Computed values

| Compound | Symmetry | experiment | Method | Remark | Result |
|---|---|---|---|---|---|
| orthorhombic LaNiO$_2$(OH) | Pmc2$_1$, No. 26 | - | r2SCAN+U | - | energy of formation -2.20 eV per atom |
| tetragonal MgAl$_2$Te$_4$ | I$\bar{4}$2m, No. 121 | - | HSEsol | - | calculated band gap 2.26 eV |
| tetragonal La$_3$Ru$_2$N$_6$ | I4/mmm, No. 139 | - | DFT (r2SCAN) | - | density 7.64 g/cm³; cohesive energy 5.68 eV/atom; states at Fermi level 0.32 per eV per atom |
| rhombohedral Mn$_5$O$_8$ | R$\bar{3}$m, No. 166 | - | r2SCAN+U | - | energy of formation -1.97 eV per atom |
| LiIrTl2H6 | P-3m1 | - | DFT (r2SCAN) | - | calculated band gap 2.13 eV |
| cubic GdPt$_2$ | Fd$\bar{3}$m, No. 227 | volume 18.54 Å³/atom (diffraction) | DFT (PBE) | - | volume 19.2 Å³ per atom |
| monoclinic NbSiSeBr$_7$ | C2, No. 5 | - | r2SCAN+D4 | - | density 3.98 g/cm³; energy above competing phases 31 meV/atom |
| monoclinic ThI₃F | C2/m | - | rev-vdW-DF2 | - | density 6.46 g/cm³ |
| SrSn2Se4 | Cmc21 | SrSn2Se4 (Fdd2): volume 28.99 Å³/atom (293 K, diffraction) | DFT (PBE) | - | volume 28.2 Å³ per atom |
| hexagonal LiZr$_3$Sb$_5$ | P6$_3$/mcm, No. 193 | - | DFT (r2SCAN) | - | energy of formation -0.54 eV per atom |
| Mn2RuPt9 | P-3m1 | - | DFT (r2SCAN) | - | energy of formation -0.34 eV per atom |
| α-Eu$_2$GeS$_4$ | - | - | DFT (r2SCAN) | - | net moment 2.00 μB per atom |
| cubic Ba$_2$CoRuO$_6$ | Fm$\bar{3}$m, No. 225 | - | a learned potential, on a structure that the potential relaxed and DFT didn't | - | volume by a learned potential, on a structure that it relaxed and DFT didn't 12.57 Å³ per atom; formation energy by a learned potential, on a structure that it relaxed and DFT didn't -2.027 eV per atom; energy above rivals by a learned potential, on a structure that it relaxed and DFT didn't 46 meV per atom |
| keatite SiO$_2$ | - | volume 13.34 Å³/atom (diffraction) | DFT (r2SCAN) | - | volume 13.6 Å³ per atom |
| AgScP2Se6 | P-31c | - | DFT (r2SCAN) | - | energy of formation -0.64 eV per atom |
| monoclinic Mo$_2$S$_3$ | P2$_1$/m, No. 11 | formation enthalpy -387 kJ/mol, or -0.802 eV/atom (298 K) | r2SCAN+rVV10 | - | energy of formation -0.84 eV per atom |
| tetragonal Cr$_2$MnP | I$\bar{4}$2m, No. 121 | - | DFT (PBE) | - | net moment 0.00 μB per atom |
| Sr2SiSe4 | P21/c | - | HSEsol | - | calculated least direct gap 3.35 eV; density 4.52 g/cm³; energy above competing phases 44 meV/atom |
| IrTeBr | P63mc | - | r2SCAN+D4 | - | density 8.61 g/cm³; energy above competing phases 34 meV/atom |
| monoclinic BiScO$_3$ | C2/c, No. 15 | - | DFT (r2SCAN) | - | net moment 0.00 μB per atom |
| hexagonal ZrIrP | P$\bar{6}$m2, No. 187 | - | DFT (r2SCAN) | - | density 10.49 g/cm³; energy above competing phases 115 meV/atom; cohesive energy 6.55 eV/atom; states at Fermi level 0.42 per eV per atom |
| tetragonal ordered Rb$_{0.5}$Li$_{0.5}$I | I$\bar{4}$2d, No. 122 | - | r2SCAN+rVV10 | - | net moment 0.00 μB per atom |
| trigonal BaTaO$_2$N | P3$_1$21, No. 152 | - | DFT (PBE) | - | energy of formation -2.38 eV per atom |
| monoclinic SbAsS$_3$ | P2$_1$/c, No. 14 | - | r2SCAN+rVV10 | - | volume 24.9 Å³ per atom |
| orthorhombic KNa$_2$TlBr$_4$ | Imma, No. 74 | - | r2SCAN+rVV10 | - | volume 30.4 Å³ per atom |
| monoclinic LiMn$_2$O$_4$ | P2/m, No. 10 | - | r2SCAN+U | the magnetic order is undecided | net moment 1.00 μB per atom |
| rhombohedral KMg$_4$BiP$_2$ | R$\bar{3}$m, No. 166 | - | r2SCAN+rVV10 | - | energy above competing phases 108 meV/atom |
| δ-YH2 | Fm-3m | volume 12.02 Å³/atom (diffraction) | DFT (PBE) | - | volume 11.8 Å³ per atom |
| TlPbP2Se6 | Pc | - | DFT (r2SCAN) | - | density 5.88 g/cm³; energy above competing phases 37 meV/atom; cohesive energy 2.99 eV/atom; states at Fermi level 0.57 per eV per atom |
| Li7Rh | Cmm2 | - | DFT (r2SCAN) | - | density 1.95 g/cm³; cohesive energy 2.07 eV/atom; states at Fermi level 0.36 per eV per atom |
| monoclinic SO$_3$ | P2$_1$/c, No. 14 | density 2.42 g/cm³ (asbestos-like form); SO3 (phase not stated): cohesive energy 1480.8 kJ/mol (enthalpy of atomisation at 298 K) | r2SCAN+rVV10 | - | density 2.62 g/cm³; energy above competing phases -205 meV/atom; cohesive energy 4.07 eV/atom |
| Fe2Co | P-3m1 | - | DFT (r2SCAN) | - | energy of formation -0.16 eV per atom |